Computed values

When NbW2Mo5 in I4/mmm is calculated with PBEsol, the volume is 15.6 Å3/atom.
We ran MN12-L on Sr4CdCuP2As2 in Pm and found that its electronic density of states near the Fermi level (within about 0.2 eV) is 0.393 states/eV per atom.
We ran PBE0-1/3 on HfSSe in P3m1 (-0.8% biaxial strain in the (0001) plane) and found that its calculated band gap is 2.01 eV.
We ran r²SCAN on W₂BiCuO₈ in #1 ((001) biaxial strain, ε = +0.5%) (remark: doubtful: the k-points may have missed a band edge, or a crossing of bands) and found that its calculated smallest direct gap is 1.470 eV. As measured, unstrained W2BiCuO8 (P1) has a smallest direct gap of 1.95 eV (powder, optical absorption).